Simulation summary

r2SCANh gives monoclinic HfTi$_2$O$_6$ (C2/m, monoclinic) a mean atomic volume of 12 Å³/atom.
r2SCAN+U predicts that tetragonal Ba$_2$VO$_4$ (I4/mmm, tetragonal) has a mean atomic volume of 15 Å³/atom.
the Bethe-Salpeter equation (on r2SCAN's bands) predicts that monoclinic Lu$_4$W$_3$Mo$_3$O$_{24}$ (C2, monoclinic) has an E$_b$^BSE (lowest singlet exciton) of 1.185 eV, an energy offset ΔE of the lowest optically bright exciton from the lowest singlet state of 154 meV, an energy spacing from the lowest singlet exciton (S$_1$) to the first nondark one of 23 meV, a total oscillator strength density of the lowest-lying bright exciton of 0.13 per nm³, a lowest bright exciton oscillator strength for optimally polarised light of 0.4 per nm³ and an exciton singlet–triplet splitting of 358.5 meV.
r²SCAN gives K2CoMnS4 (C2) a formation energy of -1.0 eV atom⁻¹.
r²SCAN gives cubic LiCoCuSi (F$\bar{4}$3m, cubic) a mean atomic volume of 11 Å³/atom.
HSE06 gives Y2BrCl5 (Pm) a calculated energy band gap of 4.9 eV.
r²SCAN predicts that ScRhIrSi₂ (P4/nmm, tetragonal) has a total magnetic moment per atom of 0.0 μB per atom.
HSE06 predicts that orthorhombic CdP$_2$ (Pna2$_1$, orthorhombic) has a calculated direct band gap of 2.46 eV. When CdP2 (P43212) is measured, the band gap is 2.02 eV (single crystal, 293 K).
r²SCAN predicts that rhombohedral Ru$_3$SnGeS$_2$ (R$\bar{3}$m, rhombohedral) (remark: the magnetic order is undecided) has a largest local moment of 0.49 μB, a saturation magnetisation μ_0M_s of 0.00 T, a Fermi-level spin polarization magnitude of 0.0 % and an energy change from FM to the most stable non-FM ordering of -3 meV per magnetic atom.
PBE gives Eu2PI2 (P-3m1) a largest local moment of 6.54 μB, a saturation magnetisation μ_0M_s of 0.80 T, a Fermi-level spin polarization magnitude of 100 % and an energy change from FM to the most stable non-FM ordering of 0.0 meV per magnetic atom.
r²SCAN gives Cs2LiInF6 (R-3m) a mean atomic volume of 17 Å³/atom.
r²SCAN predicts that rhombohedral LiBiF$_6$ (R$\bar{3}$, rhombohedral) has a crystallographic density D$_x$ of 5.19 g/cm³, a formation energy with respect to competing phases of -108 meV per atom and a cohesive energy of the solid of 3.50 eV atom⁻¹.
rev-vdW-DF2 gives NaNbOCl4 (P1) a total magnetic moment per atom of 0.0 μB per atom.
r2SCAN+U gives hexagonal FrMnF$_3$ (P6$_3$/mmc, hexagonal) a total magnetic moment per atom of 0.0 μB per atom.
PBE predicts that K2TaWO6 (Fm-3m) has a total magnetic moment per atom of 0.0 μB per atom.
r2SCAN+rVV10 predicts that CsSbTe3 (P21/c) has a first-step gravimetric O$_2$ capacity of 1.3 %.
r2SCAN+rVV10 predicts that monoclinic Ir$_2$SiS$_3$ (P2$_1$, monoclinic) has a mean atomic volume of 15 Å³/atom.
DD-r2SCANH predicts that orthorhombic HB$_3$O$_4$ (I2$_1$2$_1$2$_1$, orthorhombic) has a calculated energy band gap of 12.1 eV.
r2SCAN+rVV10 predicts that cubic SrI$_2$ (Fm$\bar{3}$m, cubic) has a crystallographic density D$_x$ of 4.48 g/cm³, a formation energy with respect to competing phases of 53 meV per atom and a cohesive energy of the solid of 3.51 eV atom⁻¹. When SrI2 (Pbca) is measured, the density is 4549 kg/m³, or 4.549 g/cm³ (298 K) and the cohesive energy is 225.5 kcal/mol.
r²SCAN gives ScNiIr (Imma) a mean atomic volume of 15 Å³/atom.
r²SCAN gives AuCrSe2 (P63/mmc) a total magnetic moment per atom of 0.0 μB per atom.
r²SCAN gives monoclinic KCr$_5$Te$_8$ (C2/m, monoclinic) a formation energy of -0.6 eV atom⁻¹.
r2SCAN+U gives orthorhombic FeOCl (Pmmn, orthorhombic) a mean atomic volume of 17 Å³/atom. Experimentally, it has a volume of 16.47 Å³/atom (diffraction).
r2SCAN+rVV10 predicts that FeGa2Se4 (I-4) has a total magnetic moment per atom of 0.0 μB per atom.